According to PBEsol, Fe3AlSi2 (P6/mmm) has a net moment of 0.7 μB per atom.
According to r2SCAN, Y4HfRh5 (P4/mmm) has a lattice constant a of 3.339 Å, a lattice constant c of 17.40 Å, a density of 8.979 g/cm³, a mean distance to the nearest neighbour of 2.888 Å and a shortest distance between two atoms of 2.800 Å.
At the WC level, the (10-10) Mg3PdAl3Ge2 surface (P-62m) (11.7-Å-thick slab) (remark: doubtful: it includes the strain energy of another functional's geometry) shows a surface energy of 1.0 J/m².
According to mTASK, substitutional tellurium on the iodine site (TeI) in silver sulfoiodide (Ag3SI) (R3) (1/9 substitution) has a net spin moment of the cell of 1 μB and a largest spin moment on one atom of 0.190 μB.
At the r2SCAN level, Au substituting for In (11-fold site) in Pt2In3 (P-3m1) (1 in 18) shows a density of states within about 0.4 eV of the Fermi level of 0.242 states/eV per atom.
According to PBEsol, a thin film exposing the (110) face of Ag3Cu (roughly 8 Å in thickness, a {100} face of the cubic parent, outermost silver substituted with cadmium) (remark: doubtful) has a work function of 4.2 eV.
According to PBEsol, a neutral phosphorus vacancy defect (VP) (site 1 of 2) in ordered AlP0.6Sb0.4 (Imm2) (calculated in a cell of 50 atoms) (remark: doubtful: it relaxed to a cell whose proportions differ from the given one's by over 8%) has a calculated widest gap near the Fermi level of 0.383 eV and a calculated gap between filled and empty levels of 0.000 eV.
According to r2SCAN+rVV10, Tl2CuNiF6 (P4/mmm) (remark: not the ground state) has a density of states within about 0.4 eV of the Fermi level of 0.154 states/eV per atom, a spin polarisation near the Fermi level of -95.91 % and a largest spin moment on one atom of 1.781 μB.
According to MACE-MPA-0 (machine-learned potential), TiAl (Pmma) has an energy of formation of -0.3 eV per atom. Measurements on TiAl (P4/mmm) find a formation enthalpy of -72.7 kJ/mol.
According to MACE-MPA-0 (machine-learned potential), substitutional molybdenum on the tin site (MoSn) in Ti3Sn (Pm-3m) (1/8 substitution) has a substitution energy of 1.5 eV.
According to HSE06, a sheet of CdSnSCl2 (Cmcm) (1 layer) has a calculated band gap of 3.9 eV. In the lab, bulk CdSnSCl2 (orthorhombic) shows a band gap of 2.87 eV.
At the HSE06 level, ordered In0.125Al0.875As (Pmm2) shows a calculated widest gap near the Fermi level of 2.005 eV and a calculated gap between filled and empty levels of 2.005 eV.
At the PBEsol level, a neutral iron vacancy defect (VFe) (next to 4 Fe, 4 Ni and 4 Pt) in MnFe2PtNi2 (P4mm) (calculated in a cell of 54 atoms) (remark: not the ground state) shows a density of states within about 0.4 eV of the Fermi level of 1.017 states/eV per atom, a spin polarisation near the Fermi level of -28.63 %, a net spin moment of the cell of 91.05 μB and a largest spin moment on one atom of 3.271 μB.
According to PBEsol, a neutral selenium vacancy defect (VSe) (site 4 of 4) in TlCr5Se8 (C2/m) (28-atom supercell, elemental reference states) (remark: doubtful: it relaxed to a cell whose proportions differ from the given one's by over 8%) has a defect formation energy of 2.5 eV.
According to r2SCAN+D3(BJ), substitutional chlorine on the iodine site (ClI) (site 2 of 2) in beta-bismuth(I) iodide (1/12 substitution) has a substitution energy of -0.4 eV.
At the PBEsol level, a neutral potassium vacancy defect (VK) in trigonal potassium germanium fluoride (calculated in a cell of 27 atoms) shows a mean outward shift of the defect site's first shell of neighbours of 0.048 Å and a largest shift of a host atom of 0.195 Å.
At the r2SCAN+D3(BJ)-ATM level, the (11-20) surface of Ag2Cu5 (R-3m) (6.7 Å film) shows a surface energy of 1.5 J/m².
According to r2SCAN, the (10-10) Ti6ZnTe2 surface (P-62m) (6.1-Å-thick slab) has a surface energy of 1.3 J/m².
At the rMS-RPBEl level, Fe substituting for Co (site 1 of 2) in Ti6Co7Al16 (Fm-3m) (1 in 7) shows a density of states within about 0.4 eV of the Fermi level of 0.685 states/eV per atom, a spin polarisation near the Fermi level of -20.70 %, a net spin moment of the cell of 3.696 μB and a largest spin moment on one atom of 0.994 μB.
At the SevenNet-0 (machine-learned potential) level, Hf2Ti4SiGeO16 (Immm) shows a shear modulus (Hill average) of 101.8 GPa, a Young's modulus (Hill average) of 261.7 GPa, a highest zone-centre vibration of the computed cell of 781.4 cm⁻¹, a Poisson's ratio (Hill average) of 0.285, a longitudinal speed of sound in a polycrystal of 7.631 km/s and a transverse speed of sound in a polycrystal of 4.185 km/s.
At the PBEsol level, a neutral S interstitial in RbKSb2S4 (C2) (32-atom cell) shows a largest shift of a host atom of 0.390 Å.
According to HSE06, the (11-20) Ti4GaSn surface (P-6m2) (4.6-Å-thick slab) has a work function of 4.3 eV.
At the PET-MAD-S 1.6 (machine-learned potential) level, the (001) surface of SnN2 (Pa-3) (5.1 Å film) shows a surface energy of 1.4 J/m².
According to r2SCAN, the (100) Fe4Pt4Ni surface (I4/mmm) (8.1-Å-thick slab) has a net moment of 1.7 μB per atom.
According to r2SCAN, Hf3ZrC3N (Cm) has a density of states within about 0.4 eV of the Fermi level of 0.153 states/eV per atom.
At the PET-OMat-S (machine-learned potential) level, HfZrAsP (R3m) shows an elastic constant C44 of 106.6 GPa, a Poisson's ratio (Hill average) of 0.260, a longitudinal speed of sound in a polycrystal of 5.309 km/s, a transverse speed of sound in a polycrystal of 3.025 km/s and an elastic Debye temperature of 373.9 K.
At the HSE06+D3(BJ) level, Se substituting for I in ZrIBr2 (Amm2) (1 in 8) shows a calculated widest gap near the Fermi level of 0.497 eV and a calculated gap between filled and empty levels of 0.000 eV.
At the MS1 level, GaAlS2Se (Cmc21) shows a mean electron mass of 0.34 electron masses.
According to HISS, the (110) Zr4CrZn3 surface (P4/mmm) (4.6-Å-thick slab) (remark: doubtful: it includes the strain energy of another functional's geometry) has a surface energy of 1.5 J/m².
At the r2SCAN+rVV10 level, Rh substituting for Si in Si (Ia-3) (1 in 64) shows a calculated gap between filled and empty levels of 0.000 eV.
At the HLE16 level, substitutional gallium on the cadmium site (GaCd) in Cs2CdNiF6 (Fm-3m) (1/4 substitution) (remark: not the ground state) shows a net spin moment of the cell of 7 μB and a largest spin moment on one atom of 1.622 μB.
According to HSE06, a neutral yttrium vacancy defect (VY) (site 1 of 2) in Y6InTe5 (C2/m) (calculated in a cell of 36 atoms) has a density of states within about 0.4 eV of the Fermi level of 0.306 states/eV per atom.